DFT results

r2SCAN+rVV10 shifted to the HSE06 gap predicts that monoclinic Rb$_3$K$_2$TlCl$_6$ (C2/m) has a direct-transition absorption onset at α = 1 × 10⁴ cm⁻¹ of 5.21 eV, a computed onset energy in excess of the band gap E$_g$ of 0.03 eV, a direct-transition absorption onset at α = 10 × 10⁴ cm⁻¹ of 5.64 eV, a direct-transition absorption coefficient α(589 nm) of 0.00 per μm and an ideal solar cell efficiency for a 0.5 μm thick absorber with direct absorption only of 0.0 %.
r2SCAN+rVV10 gives tetragonal SrYSb (I4/mmm) an ε$_1$ at 633 nm of 7.1 and an imaginary part of the dielectric function at 633 nm of 3.8.
r2SCAN meta-GGA gives KV2AsO8 (C2/m) a formation enthalpy of -2.16 eV per atom.
r2SCAN meta-GGA gives tetragonal CrFe$_3$Pt$_{12}$ (P4/mmm) an absolute value of the spin moment μ$_S$ at the Cr site (SOC included) of 3.25 Bohr magnetons and an absolute value of the spin moment μ$_S$ at the Fe site (SOC included) of 3.56 Bohr magnetons.
r2SCAN+rVV10 gives monoclinic Na$_2$O$_2$·8H$_2$O (C2/c) a bulk elastic modulus of 31 GPa.
r2SCAN meta-GGA predicts that orthorhombic YSc$_2$Ni (Pnma) has an avg. Bader charge (Y) of 1.14 e, an avg. Bader charge (Sc) of 0.80 e and an avg. Bader charge (Ni) of -2.74 e.
r2SCAN meta-GGA gives Cu6InO8 (Fm-3m) an ε$_2$ at 3 eV excluding the intraband (Drude) term of 5.4 and an ε$_2$ at 5 eV excluding the intraband (Drude) term of 3.0.
r2SCAN meta-GGA gives tetragonal Ta$_4$CoAs (P4/mcc) an ε$_2$ at 0.5 eV excluding the intraband (Drude) term of 71, an ε$_2$ at 0.75 eV excluding the intraband (Drude) term of 44, an ε$_2$ at 1 eV excluding the intraband (Drude) term of 34, an ε$_2$ at 1.25 eV excluding the intraband (Drude) term of 35, an ε$_2$ at 1.5 eV excluding the intraband (Drude) term of 31 and an ε$_2$ at 2 eV excluding the intraband (Drude) term of 28.
r2SCAN meta-GGA predicts that trigonal Pd$_2$GaAl$_2$ (P$\bar{3}$m1) has an ε$_1$ at 633 nm of -4.5 and an imaginary part of the dielectric function at 633 nm of 17.
r2SCAN meta-GGA gives tetragonal Mn$_2$CoRu (P4/mmm) an avg. Im ε$_{inter}$ for λ from 800 to 2500 nm of 48.
r2SCAN meta-GGA gives orthorhombic RhAuSn$_4$ (Pbam) an ε$_1$ at 633 nm of -3.4 and an imaginary part of the dielectric function at 633 nm of 30.
When C17H22N2O2 (P1) is measured, the volume is 8.79 Å³/atom (293 K, diffraction). r2SCAN+rVV10 gives triclinic C$_{17}$H$_{22}$N$_2$O$_2$ (P1) an average volume per atom of 8.2 Å³ per atom.